First-principles data

| Crystal | Symmetry | Case | Functional | Remark | Result | experiment |
|---|---|---|---|---|---|---|
| Al2NP | No. 156 | - | DFT-PBE | - | unit-cell edge length a 3.486 angstrom; unit cell dimension c 5.794 angstrom | - |
| VTi3Si4 | Pmmm | Ta substituting for Ti (site 3 of 3), 1 in 12 | DFT-PBEsol | - | unit-cell edge length a 3.502 angstrom; cell length b 4.204 angstrom; unit cell dimension c 7.514 angstrom; doped-site bond distance d_avg, averaged over the 12 nearest neighbours 2.745 angstrom; relative change in volume per atom 0.563 % | - |
| TlInP2 (thallium indium phosphide) | No. 8 | Ge substituting for P (next to 1 In and 3 Tl), 5.56% Ge doping, in-plane biaxial strain of -2%, (11-20) orientation (pseudocubic {110}) | DFT-PBE | - | unit-cell edge length a 7.245 angstrom; cell length b 4.352 angstrom; unit cell dimension c 7.243 angstrom; doped-site bond distance d_avg, averaged over the 4 nearest neighbours 2.630 angstrom; relative change in volume per atom 0.547 % | - |
| MgCdZn2O4 (magnesium cadmium zinc oxide) | No. 38 | Fe substituting for Zn, Fe doping level: 25% | DFT-PBE | - | unit-cell edge length a 3.358 angstrom; cell length b 7.995 angstrom; unit cell dimension c 8.374 angstrom; doped-site bond distance d_avg, averaged over the 4 nearest neighbours 1.989 angstrom; relative change in volume per atom 0.178 % | - |
| CsI | Fm-3m | Cl substituting for I, 1 in 16 | DFT-PBEsol | - | unit-cell edge length a 7.603 angstrom; doped-site bond distance d_avg, averaged over the 6 nearest neighbours 3.621 angstrom; relative change in volume per atom -1.668 % | - |
| SrCu2Sb2 | P4/nmm | - | DFT-PBE | - | unit-cell edge length a 4.594 angstrom; unit cell dimension c 10.89 angstrom | a = 4.516, c = 10.901 Å (CaBe2Ge2-type tetragonal, 300 K, powder XRD) |
| In2Ga4P3Sb3 | No. 25 | Sn substituting for In, 1 out of 4 | DFT-r2SCAN | - | unit-cell edge length a 4.179 angstrom; cell length b 12.97 angstrom; unit cell dimension c 5.792 angstrom; doped-site bond distance d_avg, averaged over the 4 nearest neighbours 2.754 angstrom; relative change in volume per atom 0.295 % | - |
| inverse spinel magnesium gallate | No. 74 | Sn substituting for Ga (4-fold site), 1 out of 16 | DFT-r2SCAN | - | unit-cell edge length a 5.872 angstrom; cell length b 5.923 angstrom; unit cell dimension c 8.293 angstrom; doped-site bond distance d_avg, averaged over the 4 nearest neighbours 2.035 angstrom; relative change in volume per atom 2.041 % | - |
| ordered NiGe0.5Si0.5 | No. 26 | - | DFT-PBE | - | unit-cell edge length a 3.415 angstrom; cell length b 5.747 angstrom; unit cell dimension c 5.294 angstrom; calculated density 6.972 g cm⁻³; average nearest-neighbor distance ⟨dNN⟩ 2.319 angstrom; shortest interatomic distance 2.291 angstrom | - |
| ZnAlGaSe4 (zinc aluminum gallium selenide) | No. 82 | Ge substituting for Ga, 1 out of 5 | DFT-r2SCAN | - | unit-cell edge length a 5.567 angstrom; unit cell dimension c 11.02 angstrom; doped-site bond distance d_avg, averaged over the 4 nearest neighbours 2.542 angstrom; relative change in volume per atom 0.690 % | - |
| Zr2CrB2 (zirconium chromium boride) | No. 127 | Hf substituting for Zr, 1 out of 12 | DFT-PBE | not the ground state | unit-cell edge length a 6.203 angstrom; unit cell dimension c 3.405 angstrom; doped-site bond distance d_avg, averaged over the 10 nearest neighbours 2.636 angstrom; relative change in volume per atom -0.275 % | - |
| Mg4SSeTe2 | No. 38 | - | DFT-PBEsol | - | unit-cell edge length a 8.651 angstrom; cell length b 8.665 angstrom; unit cell dimension c 12.17 angstrom | - |